compound	space group	method	remark	highest zone-center phonon [cm-1]	experiment
tetragonal NiO (nickel oxide)	P4_2/mmc	rev-vdW-DF2	without LO-TO splitting	658	NiO (R-3m): highest zone-centre phonon 398.6 cm⁻¹ (295 K, infrared reflectivity)
orthorhombic La2ScGe2	Immm	HSE	without LO-TO splitting	244	-
trigonal Rh3NiGa2	P-3m1	r²SCAN	without LO-TO splitting	244	-
o-hafnium oxide	Pca2_1	r²SCAN	without LO-TO splitting	753	HfO2 (P21/c): highest zone-centre phonon 773 cm⁻¹ (Raman scattering)